Simulation summary

| compound | symmetry | system | theory | result | measured |
|---|---|---|---|---|---|
| GaBNP | P-6m2 | at 1 GPa | PBE+D3(BJ) | lattice constant a 3.196 Å; lattice constant c 6.721 Å; density 3.506 g/cm³; mean distance to the nearest neighbour 1.845 Å; mean distance from the Ga site to its 3 nearest neighbours 1.845 Å | - |
| Zr5SrBa4O15 | Cmmm | - | DFT (PBE) | lattice constant a 5.965 Å; lattice constant b 29.80 Å; lattice constant c 4.216 Å; density 5.907 g/cm³; mean distance to the nearest neighbour 2.276 Å; shortest distance from Zr to its first shell of neighbours 2.095 Å | - |
| NiCo3Si8 | Cmmm | under biaxial strain of +0.5% in the (001) plane | DFT (LDA) | lattice constant a 7.538 Å; lattice constant b 10.64 Å; lattice constant c 3.723 Å; density 5.117 g/cm³; mean distance to the nearest neighbour 2.289 Å; shortest distance from Co to its first shell of neighbours 2.285 Å | - |
| RbYCdN2 | P222 | +1.2% biaxial strain in the (100) plane | DFT (PBEsol) | lattice constant a 5.886 Å; lattice constant b 6.193 Å; lattice constant c 6.761 Å; density 4.242 g/cm³; mean distance to the nearest neighbour 2.487 Å; shortest distance from Cd to its first shell of neighbours 2.376 Å | - |
| ordered Sn0.25Si0.75O2 | R3m | - | DFT (LDA) | lattice constant a 5.410 Å; lattice constant c 27.32 Å; density 2.380 g/cm³; mean distance to the nearest neighbour 1.626 Å; shortest distance from O to its first shell of neighbours 1.581 Å; longest distance from O to its first shell of neighbours 1.636 Å | - |
| CsAg3O2 | P-3m1 | - | DFT (PBE) | lattice constant a 5.801 Å; lattice constant c 5.705 Å; density 4.879 g/cm³; mean distance to the nearest neighbour 2.360 Å; shortest distance from Cs to its first shell of neighbours 3.713 Å; longest distance from Cs to its first shell of neighbours 4.068 Å | - |
| NbTaCN | P3m1 | - | DFT (PBEsol) | lattice constant a 3.244 Å; lattice constant c 5.851 Å; density 9.339 g/cm³; mean distance to the nearest neighbour 2.019 Å | - |
| hafnium mononitride (HfN) | P6_3/mmc | - | DFT (PBE) | lattice constant a 3.149 Å; lattice constant c 5.652 Å; density 13.17 g/cm³; mean distance to the nearest neighbour 2.303 Å | HfN (NaCl type, Fm-3m): density = 13.8 g/cm³ (X-ray density) |
| Si2C3 | I-4m2 | +2.4% [001] uniaxial strain | DFT (r2SCAN) | lattice constant a 2.957 Å; lattice constant c 21.82 Å; density 3.209 g/cm³; mean distance to the nearest neighbour 1.825 Å; shortest distance from Si to its first shell of neighbours 1.864 Å; longest distance from Si to its first shell of neighbours 1.870 Å | - |
| ordered Zr0.5Ti0.5S2 | P-3m1 | - | PBE+D3(BJ) | lattice constant a 3.508 Å; lattice constant c 11.20 Å; density 3.722 g/cm³; mean distance to the nearest neighbour 2.487 Å; shortest distance from Zr to its first shell of neighbours 2.530 Å; longest distance from Zr to its first shell of neighbours 2.530 Å | - |
| La3Ir8Ni | P63/mmc | - | DFT (PBE) | lattice constant a 5.394 Å; lattice constant c 17.55 Å | - |
| Pb3Ge3WO12 | R3 | -2% biaxial strain in the (0001) plane | DFT (PBEsol) | lattice constant a 11.18 Å; lattice constant c 8.784 Å; density 6.369 g/cm³; mean distance to the nearest neighbour 1.855 Å; shortest distance from Pb to its first shell of neighbours 2.352 Å; longest distance from Pb to its first shell of neighbours 2.445 Å | - |
| aluminum orthophosphate (AlPO4) | I-4 | - | DFT (r2SCAN) | lattice constant a 4.997 Å; lattice constant c 7.385 Å; density 2.196 g/cm³; mean distance to the nearest neighbour 1.562 Å; shortest distance from O to its first shell of neighbours 1.527 Å; longest distance from O to its first shell of neighbours 1.527 Å | a = 4.85, c = 6.6 Å (diffraction); AlPO4 (phase not stated): density = 2.56 g/cm³ (specific gravity) |
| Ti2CoMnO6 | R3 | - | DFT (PBEsol) | lattice constant a 4.986 Å; lattice constant c 13.88 Å; density 5.093 g/cm³; mean distance to the nearest neighbour 1.916 Å | - |
| Na3Tl3CoO4 | P63mc | - | PBE+U | lattice constant a 7.955 Å; lattice constant c 7.068 Å | - |
| Al2In2BN5 | R3m | P = 6 GPa | DFT (PBE) | lattice constant a 3.160 Å; lattice constant c 39.49 Å; density 5.316 g/cm³; mean distance to the nearest neighbour 1.826 Å; shortest distance from N to its first shell of neighbours 1.467 Å; longest distance from N to its first shell of neighbours 2.138 Å | - |
| LaCd4Ba | F-43m | - | DFT (PBEsol) | lattice constant a 8.620 Å; density 7.529 g/cm³; mean distance to the nearest neighbour 3.209 Å | - |
| Ge2SiN4 | Imma | - | DFT (PBE) | lattice constant a 5.736 Å; lattice constant b 5.765 Å; lattice constant c 8.138 Å; density 5.662 g/cm³; mean distance to the nearest neighbour 1.913 Å; shortest distance from Ge to its first shell of neighbours 1.888 Å | - |
| Ca2Sr2As2O | Cmm2 | under biaxial strain of -1% in the (100) plane | DFT (r2SCAN) | lattice constant a 6.676 Å; lattice constant b 15.75 Å; lattice constant c 6.615 Å; density 4.023 g/cm³; mean distance to the nearest neighbour 2.632 Å; shortest distance from Sr to its first shell of neighbours 2.416 Å | - |
| TiSi | Cmmm | -3% uniaxial strain along [001] | DFT (PBEsol) | lattice constant a 3.670 Å; lattice constant b 4.148 Å; lattice constant c 3.673 Å; density 4.512 g/cm³; mean distance to the nearest neighbour 2.596 Å; shortest distance from Ti to its first shell of neighbours 2.596 Å | unstrained TiSi (Pnma): density = 4.21 g/cm³ (X-ray) |
| 15R-silicon carbide | - | - | DFT (PBE) | lattice constant a 3.092 Å; lattice constant c 37.95 Å; density 3.179 g/cm³; mean distance to the nearest neighbour 1.893 Å | a = 3.073, c = 37.7 Å (15R), density = 3.21 g/cm³ (15R) |
| Cd2SSe | Pm | - | DFT (PBEsol) | lattice constant a 7.305 Å; lattice constant b 4.217 Å; lattice constant c 13.75 Å; density 5.266 g/cm³; mean distance to the nearest neighbour 2.554 Å; β of the conventional cell 90.02 ° | - |
| ordered HgS0.5Se0.5 | P3m1 | under biaxial strain of -3% in the (0001) plane | DFT (PBE) | lattice constant a 4.206 Å; lattice constant c 7.282 Å; density 7.622 g/cm³; mean distance to the nearest neighbour 2.599 Å; shortest distance from Se to its first shell of neighbours 2.671 Å; longest distance from Se to its first shell of neighbours 2.689 Å | - |
| ZnCu2Zr3 | Fd-3m | P = 3 GPa | DFT (PBEsol) | lattice constant a 11.65 Å; density 7.839 g/cm³; mean distance to the nearest neighbour 2.658 Å; shortest distance from Zr to its first shell of neighbours 2.816 Å; longest distance from Zr to its first shell of neighbours 3.241 Å; change in volume -2.212 % | - |
| Ni2Pd | Immm | under biaxial strain of +1% in the (010) plane | DFT (PBEsol) | lattice constant a 2.631 Å; lattice constant b 3.473 Å; lattice constant c 7.854 Å; density 10.36 g/cm³; mean distance to the nearest neighbour 2.510 Å; shortest distance from Pd to its first shell of neighbours 2.561 Å | - |
| Li6Hf2O7 | C2/c | +3% biaxial strain in the (001) plane | DFT (PBE) | lattice constant a 10.74 Å; lattice constant b 6.159 Å; lattice constant c 10.05 Å; density 5.198 g/cm³; mean distance to the nearest neighbour 2.039 Å; shortest distance from Li to its first shell of neighbours 1.978 Å | Li6Hf2O7 (C2/c): a = 10.416, b = 5.968, c = 10.159 Å (powder X-ray diffraction, on the paper's own axes) |
| Mn3AgCs2F12 | R-3m | - | PBE+U | lattice constant a 7.733 Å; lattice constant c 18.20 Å | - |
| ordered Sn0.3Ge0.4Si0.3 | Cm | under biaxial strain of +1.6% in the (100) plane | DFT (PBE) | lattice constant a 13.89 Å; lattice constant b 4.272 Å; lattice constant c 10.46 Å; density 4.528 g/cm³; mean distance to the nearest neighbour 2.539 Å; shortest distance from Sn to its first shell of neighbours 2.601 Å | - |
| BiAuH4 | Cmmm | - | PBE+D3(BJ) | lattice constant a 6.550 Å; lattice constant b 7.303 Å; lattice constant c 3.172 Å; density 8.973 g/cm³; mean distance to the nearest neighbour 1.871 Å; shortest distance from Bi to its first shell of neighbours 2.173 Å | - |
| In2GeSiO7 | Cm | - | DFT (PBEsol) | lattice constant a 6.600 Å; lattice constant b 8.771 Å; lattice constant c 4.848 Å; density 5.351 g/cm³; mean distance to the nearest neighbour 1.764 Å; β of the conventional cell 102.0 ° | - |
| As2AlB3N6 | P3m1 | at 2 GPa | r²SCAN+D3(BJ) | lattice constant a 2.640 Å; lattice constant c 20.41 Å; density 3.952 g/cm³; mean distance to the nearest neighbour 1.751 Å; shortest distance from B to its first shell of neighbours 1.524 Å; longest distance from B to its first shell of neighbours 1.525 Å | - |
| Ru4GeSi | P-6m2 | at 4 GPa | DFT (PBEsol) | lattice constant a 4.182 Å; lattice constant c 5.221 Å; density 10.61 g/cm³; mean distance to the nearest neighbour 2.467 Å; shortest distance from Ge to its first shell of neighbours 2.414 Å; longest distance from Ge to its first shell of neighbours 2.754 Å | - |